DFT results

WMoSe4 in P-6m2 by MACE-MPA-0+D3(BJ) (machine-learned potential) => arithmetic mean of the Voigt and Reuss shear moduli 37.89 GPa, E_VRH 94.30 GPa, elastic constant C11 188.8 GPa, elastic constant C12 32.60 GPa, elastic constant C13 20.03 GPa, elastic constant C33 79.52 GPa
Ti2NbTa2C5 in C2/m by PET-OMat-S (machine-learned potential) => arithmetic mean of the Voigt and Reuss shear moduli 178.8 GPa, E_VRH 442.0 GPa
In3Al5P4As2Sb2 in Cm by PET-OMAD-S (machine-learned potential) => arithmetic mean of the Voigt and Reuss shear moduli 30.35 GPa, E_VRH 78.41 GPa, highest Γ-point phonon frequency of the simulation cell 405.5 cm-1, excess enthalpy over a mechanical mixture of Pm In4P2AsSb and Pm Al4P2AsSb 12.59 meV atom⁻¹, Poisson's ratio (Hill) 0.292, Vickers hardness (empirical model) 4.583 GPa
chalcopyrite cadmium germanium arsenide by GGA-PBEsol => arithmetic mean of the Voigt and Reuss shear moduli 28.71 GPa, E_VRH 74.41 GPa, elastic constant C11 89.05 GPa, elastic constant C12 47.60 GPa, elastic constant C13 48.52 GPa, elastic constant C33 80.13 GPa [experiment: shear modulus = 29.5 GPa, Young's modulus = 76.2 GPa, C11 = 98 GPa (single crystal), C12 = 59.6 GPa (tetragonal, single crystal, 298 K), C13 = 59.7 GPa (chalcopyrite, single crystal, 290 K, ultrasonic wave velocity), C33 = 86.6 GPa (single crystal)]
Sn4Te3Se in Pm-3m by PET-MAD-S 1.6 (machine-learned potential) => arithmetic mean of the Voigt and Reuss shear moduli 21.22 GPa, E_VRH 54.18 GPa, Poisson's ratio (Hill) 0.276, isotropic aggregate V_P 3.328 km/s, transverse acoustic velocity v_T in polycrystalline form 1.850 km/s, elastic Debye temperature θ_D 194.5 K
SnSi2Ge3 in Cmc2_1 by PET-MAD-S 1.6 (machine-learned potential) => arithmetic mean of the Voigt and Reuss shear moduli 43.58 GPa, E_VRH 107.7 GPa, highest Γ-point phonon frequency of the simulation cell 398.8 cm-1, excess enthalpy over a mechanical mixture of P63mc SiGe and P63mc SnGe 16.00 meV atom⁻¹, Poisson's ratio (Hill) 0.235, Vickers hardness (empirical model) 6.581 GPa
Al2Ag2SeS3 in C2 by MACE-MPA-0 (machine-learned potential) => arithmetic mean of the Voigt and Reuss shear moduli 17.00 GPa, E_VRH 46.30 GPa, highest Γ-point phonon frequency of the simulation cell 406.4 cm-1, excess enthalpy over a mechanical mixture of I-42d AgAlSe2 and I-42d AgAlS2 7.125 meV atom⁻¹, Poisson's ratio (Hill) 0.362, isotropic aggregate V_P 4.392 km/s
HfZr7C2N6 in Pm by PET-OMAD-S (machine-learned potential) => arithmetic mean of the Voigt and Reuss shear moduli 141.5 GPa, E_VRH 352.9 GPa, highest Γ-point phonon frequency of the simulation cell 620.0 cm-1, excess enthalpy over a mechanical mixture of R-3m Hf4CN3 and R-3m Zr4CN3 0.210 meV atom⁻¹, Poisson's ratio (Hill) 0.247, isotropic aggregate V_P 7.247 km/s
zinc-blende gallium antimonide by PET-OMAD-S (machine-learned potential) => arithmetic mean of the Voigt and Reuss shear moduli 26.31 GPa, E_VRH 66.74 GPa, elastic constant C11 71.01 GPa, elastic constant C12 36.54 GPa, elastic constant C44 34.94 GPa, Poisson's ratio (Hill) 0.268 [experiment: shear modulus = 34.2 GPa (isotropic average of measured elastic constants), Young's modulus = 85 GPa (polycrystal, 298 K), C11 = 88.5 GPa (single crystal, 298 K, adiabatic), C12 = 40.33 GPa (single crystal, 293 K, ultrasonic), C44 = 43.2 GPa (cubic), Poisson's ratio = 0.248 (isotropic average of measured elastic constants)]
AlNiCoFe in P4mm by EAM (force field) => arithmetic mean of the Voigt and Reuss shear moduli 54.44 GPa, E_VRH 143.4 GPa, elastic constant C11 162.4 GPa, elastic constant C12 120.9 GPa, elastic constant C13 110.5 GPa, elastic constant C33 165.1 GPa
GeC3 in P-4m2 by GFN1-xTB (tight binding) => arithmetic mean of the Voigt and Reuss shear moduli 201.2 GPa, E_VRH 490.6 GPa, elastic constant C11 553.6 GPa, elastic constant C12 100.7 GPa, elastic constant C13 185.5 GPa, elastic constant C33 583.6 GPa
GaBP2 in P3m1 by MACE-MPA-0 (machine-learned potential) => arithmetic mean of the Voigt and Reuss shear moduli 46.19 GPa, E_VRH 119.0 GPa, elastic constant C11 132.0 GPa, elastic constant C12 57.20 GPa, elastic constant C13 62.04 GPa, elastic constant C33 248.7 GPa
beta-tin(II) telluride by GGA-PBEsol (remark: doubtful) => arithmetic mean of the Voigt and Reuss shear moduli 31.57 GPa, E_VRH 77.58 GPa, elastic constant C11 139.8 GPa, elastic constant C12 1.56 GPa, elastic constant C44 17.52 GPa, Poisson's ratio (Hill) 0.229 [experiment: shear modulus = 19.7 GPa (ultrasonic pulse echo), Young's modulus = 51.2 GPa (ultrasonic pulse echo), C11 = 112.5 GPa (298 K), C12 = 2.1 GPa (298 K), C44 = 11.72 GPa (298 K), Poisson's ratio = 0.267 (isotropic average of measured elastic constants)]
AlGa3N4 in Pm by GGA-PBE => arithmetic mean of the Voigt and Reuss shear moduli 107.7 GPa, E_VRH 268.8 GPa, Poisson's ratio (Hill) 0.248, Vickers hardness (empirical model) 16.26 GPa, isotropic aggregate V_P 7.800 km/s, transverse acoustic velocity v_T in polycrystalline form 4.514 km/s
Ga5In3P6AsSb in Cm by MACE-MPA-0 (machine-learned potential) => arithmetic mean of the Voigt and Reuss shear moduli 33.29 GPa, E_VRH 85.69 GPa, highest Γ-point phonon frequency of the simulation cell 343.4 cm-1, excess enthalpy over a mechanical mixture of Cm In8P6AsSb and Cm Ga8P6AsSb 19.01 meV atom⁻¹
GaAlScLaO6 in R3 by MACE-MPA-0 (machine-learned potential) => arithmetic mean of the Voigt and Reuss shear moduli 84.64 GPa, E_VRH 217.7 GPa, elastic constant C11 316.2 GPa, elastic constant C12 136.8 GPa, elastic constant C13 90.80 GPa, elastic constant C33 271.0 GPa
In4TeSeS2 in P3m1 by PBE+D3(BJ) => arithmetic mean of the Voigt and Reuss shear moduli 15.27 GPa, E_VRH 38.62 GPa, elastic constant C11 63.12 GPa, elastic constant C12 21.08 GPa, elastic constant C13 13.90 GPa, elastic constant C33 34.58 GPa
Ti3InO6 in R3 by SevenNet-0 (machine-learned potential) => arithmetic mean of the Voigt and Reuss shear moduli 45.63 GPa, E_VRH 120.1 GPa, highest Γ-point phonon frequency of the simulation cell 505.4 cm-1, excess enthalpy over a mechanical mixture of R-3c In2O3 and R-3c Ti2O3 33.92 meV atom⁻¹
LaSeBr in Pnma by PET-MAD-S 1.6 (machine-learned potential) => arithmetic mean of the Voigt and Reuss shear moduli 17.39 GPa, E_VRH 46.13 GPa
GaB3Sb4 in P-43m by WC (remark: doubtful: the k-mesh, or the interpolation on it, may be too coarse) => arithmetic mean of the Voigt and Reuss shear moduli 51.56 GPa, E_VRH 129.3 GPa, elastic constant C11 143.5 GPa, elastic constant C12 59.40 GPa, elastic constant C44 59.09 GPa, Poisson's ratio (Hill) 0.254
zinc-blende GaP in F-43m by MACE-MPA-0 (machine-learned potential) => arithmetic mean of the Voigt and Reuss shear moduli 41.22 GPa, E_VRH 105.6 GPa, elastic constant C11 120.6 GPa, elastic constant C12 59.99 GPa, elastic constant C44 50.64 GPa, Poisson's ratio (Hill) 0.281 [experiment: shear modulus = 55.3 GPa (isotropic average of measured elastic constants), Young's modulus = 142 GPa, C11 = 143.6 GPa (single crystal, Brillouin scattering), C12 = 62.03 GPa (zinc blende, 300 K), C44 = 70.5 GPa (single crystal, 298 K), Poisson's ratio = 0.31 (single crystal)]
Fe5CoNi4 in P2/m by MACE-MPA-0 (machine-learned potential) => arithmetic mean of the Voigt and Reuss shear moduli 73.81 GPa, E_VRH 193.2 GPa
Ga4Sb3P in P-43m by PET-MAD-S 1.6 (machine-learned potential) => arithmetic mean of the Voigt and Reuss shear moduli 32.42 GPa, E_VRH 81.10 GPa, excess enthalpy over a mechanical mixture of F-43m GaSb and F-43m GaP 51.67 meV atom⁻¹, Poisson's ratio (Hill) 0.251, Vickers hardness (empirical model) 4.895 GPa, isotropic aggregate V_P 4.296 km/s
zinc oxide in F-43m by BLYP (remark: doubtful: the differences between the cells may be largely numerical noise or rounding) => arithmetic mean of the Voigt and Reuss shear moduli 51.30 GPa, E_VRH 137.0 GPa, elastic constant C11 176.8 GPa, elastic constant C12 119.7 GPa, elastic constant C44 75.87 GPa [experiment: ZnO (P63mc): Young's modulus = 123 GPa; ZnO (hexagonal, P63mc): shear modulus = 45 GPa (polycrystal, 293 K)]
α-copper indium diselenide by r²SCAN+rVV10 => arithmetic mean of the Voigt and Reuss shear moduli 22.86 GPa, E_VRH 61.36 GPa, elastic constant C11 82.33 GPa, elastic constant C12 55.68 GPa, elastic constant C13 55.94 GPa, elastic constant C33 83.28 GPa [experiment: shear modulus = 21.81 GPa (polycrystal, 295 K, from pulse-echo speeds of sound), Young's modulus = 68.8 GPa (chalcopyrite, ultrasound)]
Ge2SeTe in P2_1/m by LDA => arithmetic mean of the Voigt and Reuss shear moduli 22.47 GPa, E_VRH 56.46 GPa, Poisson's ratio (Hill) 0.256
TiSnSr2O6 in P4/mmm by GGA-PBEsol => arithmetic mean of the Voigt and Reuss shear moduli 102.4 GPa, E_VRH 255.9 GPa, elastic constant C11 306.6 GPa, elastic constant C12 114.1 GPa, elastic constant C13 93.55 GPa, elastic constant C33 316.9 GPa
Pd2NiCoGe2Si2 in Pm by SevenNet-0 (machine-learned potential) => arithmetic mean of the Voigt and Reuss shear moduli 28.57 GPa, E_VRH 80.04 GPa, highest Γ-point phonon frequency of the simulation cell 356.4 cm-1, excess enthalpy over a mechanical mixture of Pm CoNi3Ge2Si2 and Pm CoPd3Ge2Si2 49.71 meV atom⁻¹
Cu2AgNi in I-4m2 by EAM (force field) => arithmetic mean of the Voigt and Reuss shear moduli 20.10 GPa, E_VRH 56.89 GPa, elastic constant C11 119.8 GPa, elastic constant C12 110.1 GPa, elastic constant C13 105.7 GPa, elastic constant C33 123.2 GPa
In3PAsSb in P3m1 by SevenNet-0 (machine-learned potential) => arithmetic mean of the Voigt and Reuss shear moduli 13.74 GPa, E_VRH 36.93 GPa, elastic constant C11 57.53 GPa, elastic constant C12 29.50 GPa, elastic constant C13 29.10 GPa, elastic constant C33 65.35 GPa
Zn3LiNaTe4 in P-43m by SevenNet-0 (machine-learned potential) => arithmetic mean of the Voigt and Reuss shear moduli 12.79 GPa, E_VRH 33.71 GPa, elastic constant C11 45.70 GPa, elastic constant C12 23.28 GPa, elastic constant C44 13.97 GPa, highest Γ-point phonon frequency of the simulation cell 301.4 cm-1
Mg2CdZnO4 in P4/mmm by MACE-MPA-0 (machine-learned potential) => arithmetic mean of the Voigt and Reuss shear moduli 68.67 GPa, E_VRH 178.0 GPa, elastic constant C11 221.7 GPa, elastic constant C12 110.3 GPa, elastic constant C13 108.0 GPa, elastic constant C33 215.3 GPa